We ran r2SCAN+SOC on La<sub>3</sub>PSe<sub>2</sub>(0 0 1) surface (Immm) (19.2 Å film) and found that its density of states within about 0.2 eV of the Fermi level is 0.449 states/eV per atom.
When a neutral Sn-on-Na antisite (Sn<sub>Na</sub>) (site 2 of 2) in Na<sub>2</sub>CdSnCl<sub>6</sub> (R3) (30-atom cell) is calculated with r²SCAN (remark: doubtful: the cell may not be fully relaxed), the mean outward shift of the defect site's first shell of neighbours is 0.017 Å and the largest shift of a host atom is 0.356 Å.
We ran r²SCAN on the (10-10) surface of Sc3RhAl3Si2 (P-62m) (22.8 Å film) and found that its surface energy is 1.55 J/m2.
When ScAu<sub>5</sub> (P-62m) is calculated with MS-B86bl, the density of states within about 0.4 eV of the Fermi level is 0.485 states/eV per atom.
We ran r²SCAN on a neutral Ga-on-Ge antisite (Ga<sub>Ge</sub>) in Sc<sub>3</sub>RuGa<sub>3</sub>Ge<sub>2</sub> (P31m) (54-atom cell) and found that its mean outward shift of the defect site's first shell of neighbours is -0.016 Å and its largest shift of a host atom is 0.050 Å.
When Y<sub>2</sub>RuIn<sub>3</sub> (P6<sub>3</sub>/mmc) is calculated with PET-MAD-S 1.6 (machine-learned potential), the shear modulus (Hill average) is 49.82 GPa, the Young's modulus (Hill average) is 124.9 GPa, the elastic constant C11 is 130.8 GPa, the elastic constant C12 is 64.49 GPa, the elastic constant C13 is 49.25 GPa and the elastic constant C33 is 173.3 GPa.
We ran rev-vdW-DF2 on Br substituting for Se (Br<sub>Se</sub>) (6-fold site) in Sb<sub>2</sub>SeTe<sub>2</sub> (P-1) (1 in 6) and found that its calculated gap between filled and empty levels is 0.000 eV.
When the (110) surface of Al2SiTe (I-42d) (6.3 Å film) is calculated with LDA (remark: doubtful), the work function is 5.15 eV.
When Ca<sub>2</sub>Pt<sub>2</sub>Pd<sub>2</sub>P<sub>3</sub>(1 0 0) surface (I-4m2) (8.2 Å film) is calculated with PBEsol, the surface energy is 1.38 J/m2.
We ran r²SCAN on the (010) surface of Ge2STe (P21/m) (6.0 Å film) and found that its ionization energy is 5.10 eV.
When F substituting for O (F<sub>O</sub>) (site 1 of 2) in Ba<sub>3</sub>MoO<sub>6</sub> (R-3) (1 in 24) is calculated with HSE06, the substitution energy is -1.17 eV.
When TaW3 (P4/mmm) is calculated with PBEsol, the density of states within about 0.4 eV of the Fermi level is 0.399 states/eV per atom.
When a neutral O vacancy (V<sub>O</sub>) (site 2 of 5) in Be<sub>2</sub>H<sub>3</sub>BO<sub>5</sub> (P1) (33-atom cell) is calculated with rVV10, the calculated widest gap near the Fermi level is 3.940 eV and the calculated gap between filled and empty levels is 3.940 eV.
We ran ωB97X on a neutral C vacancy (V<sub>C</sub>) (site 4 of 6) in TiSi<sub>2</sub>C<sub>3</sub> (Cm) (48-atom cell) and found that its calculated widest gap near the Fermi level is 5.453 eV, its calculated gap between filled and empty levels is 5.453 eV, its net spin moment of the cell is 2 μB and its largest spin moment on one atom is 0.570 μB.
We ran PBEsol on Ba<sub>2</sub>Cu<sub>2</sub>CoO<sub>2</sub>S<sub>2</sub> (I4/mmm) (remark: doubtful) and found that its spin polarisation near the Fermi level is -54.13 %.
We ran PBEsol on ordered Hf<sub>2</sub>Sb<sub>0.5</sub>As<sub>0.5</sub> (Cmcm) and found that its volume is 20.1 Å³/atom.
When MnV<sub>5</sub>B<sub>8</sub> (C2) is calculated with HSE06, the net magnetic moment is 0.23 μB/atom.
We ran PET-OMAD-S (machine-learned potential) on Ti<sub>5</sub>In<sub>2</sub>Sb (I4/mmm) and found that its formation energy is -0.32 eV/atom.
We ran OFR2 on Mg<sub>2</sub>AgInTe<sub>4</sub> (I-42m) and found that its calculated widest gap near the Fermi level is 1.412 eV and its calculated gap between filled and empty levels is 1.412 eV.
When the (010) surface of Ti5Sb (Cmmm) (6.5 Å film) is calculated with PBEsol, the work function is 4.52 eV.
We ran PET-OMat-S (machine-learned potential) on a free-standing 2D crystal of V<sub>2</sub>MoS<sub>6</sub> (C2/m) (1 layer) (remark: doubtful: it includes the strain energy of another functional's geometry) and found that its formation energy is -0.80 eV/atom.
Experimentally, IrSb2 (P21/c) has a band gap of 0.98 eV (polycrystal, from high-temperature transport measurements). When IrSb2 (P21/c) is calculated with r²SCAN, the calculated band gap is 0.54 eV.
We ran PBEsol on rock-salt ThC (Fm-3m) and found that its density of states within about 0.4 eV of the Fermi level is 0.528 states/eV per atom.
When a neutral Sr vacancy (13-fold site) in Sr4Zn (I4/mmm) (25-atom cell) is calculated with r2SCAN+rVV10, the density of states within about 0.4 eV of the Fermi level is 1.111 states/eV per atom.
We ran PBEsol on a neutral Ge vacancy (V<sub>Ge</sub>) in TiIrGe (Pnma) (24-atom cell) and found that its density of states within about 0.4 eV of the Fermi level is 0.635 states/eV per atom.
When the (11-20) surface of Ni3Ag3Sn2 (R-3m) (10.9 Å film) is calculated with r2SCAN+rVV10, the work function is 4.65 eV.
We ran PBEsol on La<sub>2</sub>PtAs<sub>2</sub>(10-10) surface (P6<sub>3</sub>/mmc) (7.5 Å film) and found that its work function is 3.09 eV.
We ran B3PW91 on Ga substituting for C (Ga<sub>C</sub>) in Sr<sub>2</sub>CN<sub>2</sub>ClBr (Cm) (25% Ga) and found that its calculated widest gap near the Fermi level is 3.019 eV, its calculated gap between filled and empty levels is 2.033 eV, its net spin moment of the cell is 1 μB and its largest spin moment on one atom is 0.529 μB.
We ran PBEsol on BiSO (I4/mmm) and found that its shear modulus (Hill average) is 21.17 GPa, its Young's modulus (Hill average) is 58.38 GPa, its elastic constant C11 is 147.1 GPa, its elastic constant C12 is 86.89 GPa and its elastic constant C13 is 39.54 GPa.
We ran r²SCAN on Co<sub>6</sub>HfZrTiSi<sub>6</sub> (Fmm2) and found that its volume is 13.0 Å³/atom.
When Co2Pd2PtMn4 (C2/m) is calculated with optB88-vdW, the net magnetic moment is 1.80 μB/atom.
We ran PBEsol on Pb<sub>5</sub>CdS<sub>6</sub>(10-10) surface (P-3m1) (7.1 Å film) and found that its calculated band gap is 0.90 eV.